formula & symmetry & system & theory & V/N [A^3/atom] & experiment \\
\hline
Ca2LaS3 & P-3m1 & - & r2SCAN+SOC & 23.9 & - \\
IrOI₂ & Immm, #71 & - & vdW-DF3-opt2 & 24.5 & - \\
ordered InP₀.₆Sb₀.₄ & R3m, #160 & - & DFT-PBEsol & 28.9 & - \\
BiSO & I4/mmm, #139 & - & BEEF-vdW & 19.7 & - \\
ordered MgSe₀.₂₅Te₀.₇₅ & I4̄2m, #121 & -0.8% biaxial strain in the (001) plane & PET-OMat-S+D3(BJ) (machine-learned potential) & 30.9 & - \\
Cu₂AgFrSe₂ & C2/m, #12 & -2% biaxial strain in the (010) plane & DFT-PBEsol & 30.0 & - \\
Ti₂PbCaO₆ & Pmm2, #25 & - & DFT-r2SCAN & 12.9 & - \\
NbTiB₂ & Pm, #6 & - & r2SCAN+SOC & 11.0 & - \\
silica & C222₁, #20 & +3% uniaxial strain along [001] & DFT-PBEsol & 15.8 & unstrained SiO2 (C2221): volume = 15.08 Å³/atom (diffraction) \\
SnZn₂SiAs₄ & I4̄2m, #121 & at 1.5 GPa & HISS & 22.6 & - \\
magnesite (magnesium carbonate) & - & +0.75% biaxial strain in the (0001) plane & WC & 9.5 & unstrained MgCO3 (R-3c): volume = 9.31 Å³/atom (diffraction) \\
Ga₂AgCuBr₈ & C2, #5 & - & DFT-r2SCAN & 31.8 & - \\